First-principles data

- pseudobrookite MgTi2O5, substitutional Cu impurity at the Ti site, x_Cu = 25%: WC calculated maximum gap around the Fermi energy 1.480 eV, calculated gap between the highest occupied and lowest unoccupied levels 0.000 eV [measured: undoped MgTi2O5 (pseudobrookite, Cmcm): band gap 3.4 eV]
- Co2Si-type Pd2Sn, substitutional Co impurity at the Sn site, 1 out of 8: PBEsol electronic density of states near the Fermi level (within about 0.4 eV) 0.481 states/eV per atom, spin polarization P close to the Fermi level -31.67 %, net μ_spin per cell 2.251 μ_B, highest spin moment of any atom 2.067 μ_B
- tetragonal Fe5Al4Si (P4/mmm, No. 123), (110) slab, thickness t = 4.0 Å: PBEsol avg. NN distance rNN 2.465 Å, separation of the film's two opposite outermost atomic planes 2.832 Å, minimum nearest-neighbour distance 2.387 Å
- tetragonal NdCo2As2 (I4/mmm, No. 139), (101) slab, thickness t = 7.4 Å: PBEsol electronic density of states near the Fermi level (within about 0.2 eV) 3.584 states/eV per atom, spin polarization P close to the Fermi level 85.36 %, highest spin moment of any atom 3.175 μ_B
- SbVO4 (I41/a): TM average volume per atom 12 Å3/atom
- monoclinic Li4Sn2SO5 (Cm, No. 8): PBEsol average electron effective mass 0.44 mₑ
- rhombohedral CaHgBr2 (R-3m, No. 166): PBEsol average volume per atom 35 Å3/atom
- alpha-Zr2N2S: HLE17 calculated bandgap 1.0 eV [measured: Zr2N2S (P63/mmc): optical gap 2.9 eV (film, nanostructure, 99 nm, ellipsometry)]
- tetragonal MgHfZrZn (P4mm, No. 99), (110) slab, thickness t = 6.5 Å: r2SCAN WF 3.7 eV
- MnP-type IrSi (Pnma, No. 62), (010) slab, thickness t = 8.1 Å: LDA WF 5.0 eV [measured: IrSi (Pnma): work function 5.08 eV (photoemission in UHV)]
- orthorhombic CdP2, substitutional Au impurity at the Cd site, 1 out of 8: r2SCAN substitutional energy 1.0 eV
- monoclinic Pb4Hf3TiO12 (Pm, No. 6), substitutional Sb impurity at the Pb site (site 3 of 3), 1 out of 8: r2SCAN+rVV10 net μ_spin per cell 1 μ_B, highest spin moment of any atom 0.553 μ_B